Simulation summary

With r2SCAN meta-GGA, we obtain for Mn2AlB2 MAB phase (space group Cmmm) (+2% uniaxial strain along [100], other dimensions held) a frequency of the lowest Γ-point optical mode (negative values denote imaginary frequencies) of 220.1 cm^-1.

With HSE06 hybrid DFT, we obtain for TiCo₃B (space group Pm3̄m) an atomic volume of 10.3 A^3/atom.

Calculations on MoGeSi (space group I4mm) with r2SCAN meta-GGA yield an electronic DOS in a window of about ±0.2 eV centered on the Fermi energy of 0.084 states/eV per atom.

With HSE06 hybrid DFT, we obtain for MgY₃O (space group Pm3̄m) a polycrystalline Poisson's ratio ν (Hill average) of 0.211, a longitudinal wave velocity of the polycrystalline aggregate of 5.629 km s⁻¹, a transverse acoustic velocity vT in polycrystalline form of 3.407 km s⁻¹ and an elastic Debye temperature θD of 396.7 K.

Calculations on Al₃As₂Sb (space group I4̄m2) (+2.25% equibiaxial strain in (110)) with r2SCAN meta-GGA yield a strain perpendicular to the (110) plane of -2.162 %.

With SCAN+rVV10, we obtain for CsZnSbBr6 (space group P312) an E_form of -1.21 eV/atom.

With r2SCAN meta-GGA, we obtain for ZrRuAuZn (space group Pmmm) an electron-phonon coupling parameter of 0.394 and an electron MFP at room temperature of 6.963 nm.

Calculations on Na₂HgBr₃Cl (space group Amm2) with DFT-LDA (remark: doubtful) yield a mh* (harmonic average over directions) of 1.338 m0.

Calculations on indium(II) sulfide (space group Pnnm) (+1% equibiaxial strain in (100)) with r2SCAN meta-GGA yield an atomic volume of 24.8 A^3/atom. Experiment gives unstrained InS (Pnnm) a volume of 23.29 Å³/atom (diffraction).

With DFT-LDA, we obtain for NiCuTe (space group F-43m) (-2% biaxial strain in the (001) plane) a frequency of the lowest Γ-point optical mode (negative values denote imaginary frequencies) of 114.1 cm^-1.

With HSE06 hybrid DFT, we obtain for Mg₂ZrN₂ (space group P3̄m1) an electronic DOS in a window of about ±0.2 eV centered on the Fermi energy of 0.202 states/eV per atom.

With HSE06 hybrid DFT, we obtain for LaPd₄Zn (space group F4̄3m) an electronic DOS in a window of about ±0.2 eV centered on the Fermi energy of 0.329 states/eV per atom.